| Compound | Space group | System | Method | Result | experiment |
|---|---|---|---|---|---|
| alpha-quartz GeO2 | P3221 | - | r2SCAN | elastic constant C33 111.4 GPa; elastic constant C44 34.63 GPa; Poisson's ratio (Hill average) 0.231; longitudinal speed of sound in a polycrystal 4.264 km/s; transverse speed of sound in a polycrystal 2.523 km/s; elastic Debye temperature 348.8 K | C33 = 118 GPa (single crystal, Brillouin scattering), C44 = 37 GPa (single crystal, Brillouin scattering), longitudinal speed of sound = 4.1 km/s (α-quartz, polycrystal), transverse speed of sound = 2.55 km/s (α-quartz, polycrystal); GeO2 (amorphous, vitreous): Poisson's ratio = 0.197 (298 K); GeO2 (tetragonal, P42/mnm): Debye temperature = 870 K |
| rhombohedral InAl3O6 | R3 | keeping the GaAl3O6 lattice | PBE | elastic constant C33 409.2 GPa; elastic constant C44 120.3 GPa; Poisson's ratio (Hill average) 0.290; longitudinal speed of sound in a polycrystal 9.045 km/s; transverse speed of sound in a polycrystal 4.920 km/s; elastic Debye temperature 783.5 K | - |
| trigonal NbSi3C4 | P3m1 | - | GFN1-xTB (tight binding) | elastic constant C33 335.0 GPa; elastic constant C44 57.64 GPa; Poisson's ratio (Hill average) 0.291; longitudinal speed of sound in a polycrystal 8.494 km/s; transverse speed of sound in a polycrystal 4.613 km/s; elastic Debye temperature 670.5 K | - |
| trigonal K3NaSe2O8 | P-3m1 | keeping the K3NaS2O8 lattice | PBEsol | elastic constant C33 113.3 GPa; elastic constant C44 19.57 GPa; Poisson's ratio (Hill average) 0.280; longitudinal speed of sound in a polycrystal 4.845 km/s; transverse speed of sound in a polycrystal 2.677 km/s; elastic Debye temperature 363.9 K | - |
| wurtzite AlN | - | - | LDA | elastic constant C33 373.5 GPa; elastic constant C44 114.8 GPa | C33 = 390 GPa (wurtzite, 300 K), C44 = 118 GPa (hexagonal, single crystal, 298 K) |
| Hf2TiC3 | I4/mmm | - | PBE | elastic constant C33 506.0 GPa; elastic constant C44 163.3 GPa; Drude plasma energy (mean over directions) 3.172 eV; Drude plasma energy (in the basal plane) 3.150 eV; Drude plasma energy (along c) 3.217 eV; resistivity times mean free path, ρλ (mean over directions) 29.48 10⁻¹⁶ Ω m² | - |
| Bi2Te3 | R-3m | - | PBE+D3(BJ) | elastic constant C33 50.51 GPa; elastic constant C44 35.51 GPa; Poisson's ratio (Hill average) 0.244 | C33 = 47.68 GPa (single crystal, 300 K, sound velocity), C44 = 27.38 GPa (single crystal, 300 K) |
| rhombohedral Hg2STe | R3m | - | PBE | elastic constant C33 68.81 GPa; elastic constant C44 10.09 GPa; Poisson's ratio (Hill average) 0.362; longitudinal speed of sound in a polycrystal 2.764 km/s; transverse speed of sound in a polycrystal 1.287 km/s; elastic Debye temperature 135.7 K | - |
| 2H-AlP | - | - | PBEsol | elastic constant C33 171.8 GPa; elastic constant C44 35.91 GPa | - |
| trigonal Ge5Si7 | P3m1 | - | PBE | elastic constant C33 183.2 GPa; elastic constant C44 44.60 GPa | - |
| trigonal HfTiTe4 | P-3m1 | - | PBE+D3(BJ) | elastic constant C33 59.57 GPa; elastic constant C44 24.59 GPa; Poisson's ratio (Hill average) 0.208 | - |
| trigonal MgCdHgSe3 | P3m1 | - | PBEsol | elastic constant C33 76.19 GPa; elastic constant C44 12.64 GPa; Poisson's ratio (Hill average) 0.366; longitudinal speed of sound in a polycrystal 3.481 km/s; transverse speed of sound in a polycrystal 1.602 km/s; elastic Debye temperature 177.7 K | - |